Computed values

Q: What does r2SCAN meta-GGA give for half-Heusler ThNiSn?
A: The lowest optical phonon at the zone centre (negative if imaginary) is 141.5 cm⁻¹.

Q: What does vdW-DF-cx give for Sn4Si4C5Ge3 (P3m1) (remark: doubtful: it includes the strain energy of another functional's geometry)?
A: The formation energy is 0.52 eV/atom.

Q: What does PBE+U give for TlCrRhO4 (C2/c)?
A: The formation energy is -1.45 eV/atom.

Q: What does DFT (PBE) give for Tl4AgInH8 (Cmmm)?
A: The volume is 19.2 Å³/atom.

Q: What does SevenNet-0 (machine-learned potential) give for rhombohedral CaPbPt3O8 (R3m)?
A: The bulk modulus is 117 GPa.

Q: What does DFT-LDA give for rhombohedral MnPSe3 (R-3) (applied [11-20]–[1-100] shear of +3%) (remark: doubtful: the k-points may have missed a band edge, or a crossing of bands)?
A: The mean electron effective mass is 1.35 m_e.

Q: What does DFT-LDA give for tetragonal Mn2AuIn (P4/mmm)?
A: The formation energy is 0.24 eV/atom.

Q: What does HSE06@PBE give for orthorhombic MgSiSb2 (Pna2_1)?
A: The computed band gap is 1.24 eV.

Q: What does DFT-LDA give for Zn3SeTe2 (I-4m2)?
A: The computed band gap is 1.10 eV.

Q: What does DFT (PBE) give for hexagonal AgPb2 (P6/mmm)?
A: The formation energy is 0.23 eV/atom.

Task: estimate the PET-MAD-S 1.6 (machine-learned potential) result for tetragonal ordered W0.5Mo0.5S3 (P4/mmm).
Answer: elastic constant C44 14.93 GPa

Task: estimate the MACE-MPA-0 (machine-learned potential) result for monoclinic Sc5InN6 (C2/m) (remark: without LO-TO splitting).
Answer: highest zone-center phonon frequency 610 cm-1

Q: What does r²SCAN+D3(BJ) give for orthorhombic ordered Hf0.25Zr0.75O2 (Pmmm)?
A: The computed band gap is 4.14 eV.

Task: estimate the HSE06@PBE result for orthorhombic ordered In0.5Ga0.5P (Pmn2_1) (uniaxial strain ∥ [100]: -2%).
Answer: computed band gap 1.77 eV
Experiment gives unstrained In0.5Ga0.5P (alloy, F-43m) a band gap of 1.9 eV (298 K, direct, disordered, lattice-matched to GaAs, spectroscopic ellipsometry).

Q: What does LAK give for hexagonal TiMoS4 (P-6m2)?
A: The computed band gap is 0.00 eV.

Q: What does PW91 give for trigonal CuGaO2 (P3m1)?
A: The density of states within about 0.2 eV of the Fermi level is 0.446 states/eV per atom, the mean Fermi velocity is 1.355 10⁵ m/s and the largest spin moment on one atom is 0.000 μB.

Task: estimate the SevenNet-0 (machine-learned potential) result for monoclinic Ga3Al2BN6 (Cm) (pressure: 2 GPa).
Answer: volume 10.2 Å³/atom

Task: estimate the SCAN result for Mn6SnGeC2 (P4/mmm) (remark: doubtful: it includes the strain energy of another functional's geometry).
Answer: formation energy 0.07 eV/atom

Q: What does DFT (PBE) give for SnSi3O8 (C2)?
A: The volume is 15.5 Å³/atom.

Task: estimate the HSE03 result for monoclinic ordered Sn0.125Si0.875 (Pm) (biaxial ε∥ = +0.75%, (100) plane).
Answer: computed smallest direct gap 0.488 eV

Q: What does PET-MAD-S 1.6 (machine-learned potential) give for monoclinic ordered KSn0.5Ge0.5Cl3 (Pm)?
A: The volume is 30.4 Å³/atom.

Task: estimate the DFT (PBE) result for SnGe6Pb (Pm) (+1% biaxial strain in the (100) plane).
Answer: longest distance from Pb to its first shell of neighbours 2.771 Å and strain normal to the (100) plane -0.471 %

Q: What does DFT (PBEsol) give for hexagonal YGaGe (P-62m)?
A: The density is 6.389 g/cm³, the mean distance to the nearest neighbour is 2.644 Å, the lattice constant a is 7.157 Å, the lattice constant c is 4.064 Å and the mean distance from the Ge site to its 4 nearest neighbours is 2.728 Å.

Q: What does DFT (PBEsol) give for orthorhombic TiRuO4 (Pmn2_1) (uniaxial strain ∥ [001]: -2.25%)?
A: The lattice constant a is 3.019 Å, the lattice constant b is 9.199 Å, the lattice constant c is 4.461 Å, the density is 5.709 g/cm³, the mean distance to the nearest neighbour is 1.942 Å and the shortest distance from O to its first shell of neighbours is 1.908 Å.

Q: What does PET-OMAD-S (machine-learned potential) give for hexagonal ordered Ta0.5Nb0.5C (P-6m2) (P-6m2 configuration, 62% heteroatomic pairs)?
A: The volume is 11.3 Å³/atom.

Q: What does HSE06@PBE give for ferroelectric LiNbO3 (R3c)?
A: The computed band gap is 5.45 eV.
Experiment gives LiNbO3 (R3c) an optical gap of 3.78 eV (ferroelectric, direct, optical absorption).

Q: What does DFT (PBEsol) give for trigonal Co4Cu3Al7 (P3m1)?
A: The density of states within about 0.4 eV of the Fermi level is 0.657 states/eV per atom, the spin polarisation near the Fermi level is -30.35 % and the largest spin moment on one atom is 1.073 μB.

Q: What does mBJ give for trigonal LaLuAl2O6 (P-3m1)?
A: The hole mass (harmonic mean over directions) is 3.229 m_e.

Q: What does DFT (PBEsol) give for zinc blende GaSb (F-43m)?
A: The shear modulus (Hill average) is 31.12 GPa, the Young's modulus (Hill average) is 77.90 GPa and the energy relative to the wurtzite structure is -11.31 meV/atom.
As measured, GaSb (F-43m) has a shear modulus of 34.2 GPa (isotropic average of measured elastic constants) and a Young's modulus of 88 GPa (zincblende, isotropic polycrystal average).

Q: What does DFT (PBEsol) give for hexagonal ordered Ge1.5Si1.5N4 (P-6) (biaxial ε∥ = -3%, (0001) plane)?
A: The lattice constant a is 7.598 Å, the lattice constant c is 3.038 Å, the density is 4.529 g/cm³, the mean distance to the nearest neighbour is 1.740 Å and the strain normal to the (0001) plane is 1.453 %.

Q: What does PBE+D2 give for monoclinic ordered MoSe0.75Te1.25 (Pm) (biaxial ε∥ = -2%, (001) plane) (remark: doubtful)?
A: The hole mass (harmonic mean over directions) is 1.964 m_e.

Q: What does DFT (PBEsol) give for tetragonal BaCaTiO4 (I4mm) (biaxial ε∥ = +1.6%, (100) plane)?
A: The volume is 14.2 Å³/atom.